Computed values

When orthorhombic Al5GaAs6 in Pmm2 (uniaxial [010] strain of +1%) is calculated with GFN1-xTB (tight binding), the strain energy per atom is 0.516 meV per atom and the uniaxial normal stress (compression negative) is 0.746 GPa.
We ran PET-OMat-S (machine-learned potential) on tetragonal YSc2N3 in I4/mmm (remark: without LO-TO splitting) and found that its top zone-centre optical mode is 573 1/cm.
We ran rev-vdW-DF2 on hexagonal MoWS2Se2 in P-6m2 ((0001) biaxial strain, ε = +1.2%) and found that its lowest ω_opt(Γ) (< 0 if imaginary) is 25.59 1/cm.
We ran vdW-DF-cx on orthorhombic GaInPSb in Pmm2 ((100) biaxial strain, ε = +2.4%) and found that its V/N is 28.6 Å³/atom.
We ran SevenNet-l3i5+D3(BJ) (machine-learned potential) on wurtzite BeO in P63mc ((0001) biaxial strain, ε = +1.2%) and found that its V/N is 7.0 Å³/atom. Measurements on unstrained BeO (P63mc) find a volume of 6.90 Å³/atom (diffraction).
We ran PBE on alpha-GaAsO4 in P3121 ((0001) in-plane biaxial strain of +2%, no out-of-plane cell relaxation) (remark: doubtful) and found that its m_h* (harmonic average over directions) is 5.234 m_e.
When rhombohedral AlB4As5 in R3m is calculated with GFN1-xTB (tight binding), the electronic DOS in a window of about ±0.2 eV centered on the Fermi energy is 0.058 states/eV per atom.
We ran r2SCAN on tetragonal CuO in P42/mmc and found that its electronic DOS in a window of about ±0.2 eV centered on the Fermi energy is 0.533 states/eV per atom and its average electron speed at the Fermi level is 3.103 10⁵ m/s.
When trigonal Ge3Br2I4 in P-3m1 ((0001) in-plane biaxial strain of +2%, no out-of-plane cell relaxation) is calculated with rev-vdW-DF2, the mean nearest-neighbor separation is 2.978 angstrom, the shortest Ge–X distance (X in the first shell) is 2.885 angstrom and the longest center-to-vertex distance in the Ge coordination polyhedron is 3.026 angstrom.
We ran LDA on orthorhombic AlGa3Sb4 in Amm2 (uniaxial [010] strain of -2%) and found that its V/N is 27.8 Å³/atom.
When tetragonal Mg2GeSiN4 in I-4 (at 5 gigapascals) is calculated with PBEsol, the V/N is 10.9 Å³/atom.
We ran LDA on rhombohedral HfMg2GeO6 in R3 (remark: doubtful) and found that its m_h* (harmonic average over directions) is 1.647 m_e.
When a two-dimensional crystal of Sb2SeTe2 (ε_biax = +1% in plane) is calculated with PBE, the ionisation energy is 5.09 eV.
When tetragonal Ga6P5As in P-4m2 is calculated with revPBE, the calculated smallest direct gap is 1.635 eV.
When 6H-ZnS ((0001) biaxial strain, ε = -4.5%) is calculated with PBE, the V/N is 18.9 Å³/atom. When unstrained ZnS (10-layer polytype, P63mc) is measured, the volume is 19.76 Å³/atom (diffraction).
We ran PET-OMat-S (machine-learned potential) on SrGeS2 in Pmc21 (remark: doubtful: it includes the strain energy of another functional's geometry) and found that its heat of formation is -1.20 eV per atom.